{"formula": "hexagonal BaGa(11-20) slab", "sg": "P63/mmc, No. 194", "case": "8.4 Å slab", "xc": "HSE06 hybrid DFT", "work function [eV]": 2.76}
{"formula": "RbKCd2As2", "sg": "P-3m1", "case": "(11-20) surface, 4.5 Å film", "xc": "HSE06 hybrid DFT", "computed band gap [eV]": 1.82}
{"formula": "hexagonal Zr4C2TeSe(11-20) slab", "sg": "P-6m2, No. 187", "case": "5.2 Å slab", "xc": "DFT-LDA", "computed band gap [eV]": 0.00}
{"formula": "rhombohedral Ta2AlC(11-20) slab", "sg": "R3m, No. 160", "case": "4.6 Å slab", "xc": "r2SCAN+D3(BJ)-ATM+SOC", "density of states within about 0.2 eV of the Fermi level [states/eV per atom]": 0.491}
{"formula": "Nb3VSe8", "sg": "Imm2", "xc": "PBEsol+DMFT", "largest lasting moment of a d shell in the paramagnet [μB]": 1.030, "largest instantaneous moment of a d shell [μB]": 2.030, "mass enhancement of the quasiparticles": 1.575}
{"formula": "gamma-K2CO3", "case": "neutral missing K atom (12-fold site), 24-atom supercell, elemental reference states", "xc": "r2SCAN meta-GGA", "defect formation energy [eV]": 4.13}
{"formula": "tetragonal FeRhPd(1 0 0) slab", "sg": "P4/nmm, No. 129", "case": "6.7 Å slab", "xc": "r2SCAN meta-GGA", "work function [eV]": 4.24}
{"formula": "tetragonal Pd5AgP", "sg": "P4/mmm, No. 123", "case": "Hg substituting for Ag, 1/4 substitution", "xc": "r2SCAN meta-GGA", "lattice constant a [Å]": 3.934, "lattice constant c [Å]": 6.952, "mean distance from the doped site to its 12 nearest neighbours [Å]": 2.849, "change in volume per atom [%]": 0.605}
{"formula": "tetragonal W2B(1 0 1) slab", "sg": "I4/mcm, No. 140", "case": "5.4 Å slab", "xc": "AM05", "computed band gap [eV]": 0.00, "experiment": "bulk W2B (I4/mcm): band gap 0 eV (a metal, no gap)"}
{"formula": "SnSi3", "sg": "P3m1", "case": "neutral Si interstitial, 48-atom cell, Si-rich", "xc": "r2SCAN+SOC", "remark": "doubtful: it includes the strain energy of another functional's geometry", "defect formation energy [eV]": 2.74}
{"formula": "orthorhombic Y6Rh2AlIn5Ge4", "sg": "Amm2, No. 38", "xc": "PET-OMAD-S (machine-learned potential)", "shear modulus (Hill average) [GPa]": 49.23, "Young's modulus (Hill average) [GPa]": 123.4, "highest zone-centre vibration of the computed cell [cm⁻¹]": 264.9, "energy of mixing from Y3RhAl3Ge2 and Y3RhIn3Ge2 in the P-62m structure [meV/atom]": 1.208, "Poisson's ratio (Hill average)": 0.254, "longitudinal speed of sound in a polycrystal [km/s]": 4.565}
{"formula": "orthorhombic NaH3Si2O6", "sg": "Fdd2, No. 43", "xc": "r2SCAN meta-GGA", "mean electronic relative permittivity": 2.286, "long-wavelength refractive index (mean over directions)": 1.512, "experiment": "refractive index 1.494 (at 589 nm, least principal value)"}
{"formula": "monoclinic BaCuSi2P3", "sg": "P21/m, No. 11", "case": "Pb substituting for Si, 1/8 substitution", "xc": "B3LYP", "computed widest gap near the Fermi level [eV]": 1.615, "computed gap between filled and empty levels [eV]": 1.615}
{"formula": "orthorhombic CuBSSe", "sg": "I212121, No. 24", "case": "neutral S on the B site, simulation box of 32 atoms", "xc": "HSE06 hybrid DFT", "computed widest gap near the Fermi level [eV]": 1.073, "computed gap between filled and empty levels [eV]": 0.000}
{"formula": "WMn2Si", "sg": "Fm-3m", "case": "(110) surface, 6.1 Å film", "xc": "WC", "remark": "doubtful: it includes the strain energy of another functional's geometry", "surface energy [J/m²]": 3.01}
{"formula": "triclinic CsSnS3(1 1 0) slab", "sg": "P-1, No. 2", "case": "14.4 Å slab", "xc": "HISS", "electron affinity [eV]": 2.78}
{"formula": "cubic Ba3SiO5", "sg": "P-43m, No. 215", "xc": "HSE06 hybrid DFT", "computed widest gap near the Fermi level [eV]": 4.426, "computed gap between filled and empty levels [eV]": 4.426}
{"formula": "monoclinic CsZnAs", "sg": "C2/m, No. 12", "xc": "DFT (PBEsol)", "shear modulus (Hill average) [GPa]": 10.75, "Young's modulus (Hill average) [GPa]": 27.59, "Poisson's ratio (Hill average)": 0.284, "longitudinal speed of sound in a polycrystal [km/s]": 2.730, "transverse speed of sound in a polycrystal [km/s]": 1.500}
{"formula": "monoclinic Fe2Co3Pt2", "sg": "C2/m, No. 12", "xc": "DFT (PBEsol)", "longitudinal speed of sound in a polycrystal [km/s]": 5.131, "transverse speed of sound in a polycrystal [km/s]": 2.618, "elastic Debye temperature [K]": 379.8}
{"formula": "CuBS2", "sg": "I-42d", "case": "Sb substituting for Cu, 1 in 8", "xc": "r2SCAN meta-GGA", "computed widest gap near the Fermi level [eV]": 0.435, "computed gap between filled and empty levels [eV]": 0.300, "experiment": "undoped CuBS2 (I-42d): band gap 3.61 eV (powder, UV-Vis diffuse reflectance)"}
{"formula": "rhombohedral LiAuH2", "sg": "R-3m, No. 166", "xc": "optB86b-vdW", "computed smallest direct gap [eV]": 0.739}
{"formula": "tetragonal HfPd2Si2", "sg": "I4/mmm, No. 139", "case": "neutral Pd on the Hf site, simulation box of 25 atoms", "xc": "r2SCAN meta-GGA", "density of states within about 0.4 eV of the Fermi level [states/eV per atom]": 0.453}
{"formula": "ScVO3", "sg": "Pnma", "case": "(001) surface, 10.0 Å film", "xc": "DFT (PBEsol)", "largest spin moment on one atom [μB]": 1.512}
{"formula": "monoclinic SrMg5Se2S4", "sg": "C2, No. 5", "xc": "HSE06 hybrid DFT", "mean distance from Se to its 6 nearest neighbours [Å]": 2.764, "mean distance from S to its 6 nearest neighbours [Å]": 2.701}